Computed values

formula; space group; case; theory; remark; result; measured
Pd₄AuAgSn₄; Pm; -; DFT-r2SCAN; -; electronic DOS in a window of about ±0.4 eV centered on the Fermi energy 0.315 states/eV per atom; -
C14 TaMn₂; -; -; DFT-PBEsol; -; formation enthalpy -0.3 eV per atom; formation enthalpy = -0.15 eV per atom (give or take 0.026, by direct synthesis calorimetry)
vacancy-ordered double perovskite Rb₂SnBr₆ (111); -; 6.4 Å film; DFT-HSE06; -; CBM depth below vacuum 4.5 eV; -
ordered MgSi₀.₅Ge₀.₅O₃; R3; -; RPBE+D3; doubtful: it includes the strain energy of another functional's geometry; MgGeO₃–MgSiO₃ mixing energy (R32 endmembers as reference) -0.962 meV/atom; -